[SOGGA] Be2SSe in P-4m2: atomic volume = 15.4 Å³ per atom
[DFT-r2SCAN] Li3SbS4 in P-43m: atomic volume = 21.7 Å³ per atom
[r2SCAN+SOC] In2AlAsSb2 in P3m1, under biaxial strain of -1% in the (0001) plane: atomic volume = 30.5 Å³ per atom
[PBEsol+D3] RbPbTlBr6 in P312 (remark: doubtful: it relaxed to a cell whose proportions differ from the given one's by over 8%): atomic volume = 35.9 Å³ per atom
[DFT-HSE06] GePb2Si2C4Sn in P1: atomic volume = 16.0 Å³ per atom
[DFT-r2SCAN] Ba3Y4O9 in R3: atomic volume = 17.1 Å³ per atom
[PET-OMat-S (machine-learned potential)] Sn4PbGeS2Te4 in Cm: atomic volume = 30.5 Å³ per atom
[DFT (LDA)] CdI2-type tin(IV) selenide: atomic volume = 24.5 Å³ per atom [experiment: volume = 25.74 Å³/atom (diffraction)]
[DFT-PBEsol] Co2NbSi2 in I4/mmm: atomic volume = 12.5 Å³ per atom
[HSE06+D3(BJ)] PtNiTe4 in P2/m: atomic volume = 22.1 Å³ per atom
[r2SCAN+SOC] LaPdBi2 in P4/nmm: atomic volume = 27.5 Å³ per atom
[PET-MAD-S 1.6 (machine-learned potential)] WMo2C3 in Cm: atomic volume = 10.4 Å³ per atom
[DFT-r2SCAN] MgZnS2 in P3m1, +2% uniaxial deformation along [1-100]: atomic volume = 21.3 Å³ per atom
[SevenNet-0 (machine-learned potential)] Pd3In in Pm-3m, +0.8% uniaxial deformation along [110]: atomic volume = 16.6 Å³ per atom
[DFT-r2SCAN] Y3LuB4 in Cm, under biaxial strain of +1.6% in the (001) plane: atomic volume = 18.4 Å³ per atom
[PET-MAD-S 1.6 (machine-learned potential)] GeSi5C5Sn in P3m1, under 10 GPa: atomic volume = 12.0 Å³ per atom
[Stillinger-Weber (force field)] Cd3Hg2S5 in R3m, -1% uniaxial deformation along [0001]: atomic volume = 24.8 Å³ per atom
[DFT (LDA)] rock-salt scandium mononitride in Fm-3m, +4.5% uniaxial deformation along [111]: atomic volume = 11.2 Å³ per atom [experiment: unstrained ScN (Fm-3m): volume = 10.94 Å³/atom (diffraction)]
[HISS] Co4Ni2Al3In3 in I4/mmm (remark: doubtful): atomic volume = 14.5 Å³ per atom
[rev-vdW-DF2] PdNiAuIn in Pmmm, -3% biaxial strain in the (001) plane: atomic volume = 15.3 Å³ per atom
[PET-OMat-S (machine-learned potential)] Mg2ZnN2 in C2/m: atomic volume = 13.6 Å³ per atom
[SevenNet-l3i5 (machine-learned potential)] Rh2Ni3 in Immm, under biaxial strain of -1% in the (100) plane: atomic volume = 12.3 Å³ per atom
[DFT-r2SCAN] InBP2 in R3m, +1.2% uniaxial strain along [1-100]: atomic volume = 18.4 Å³ per atom
[DFT-r2SCAN] Ga2SnTe in I-42d: atomic volume = 30.0 Å³ per atom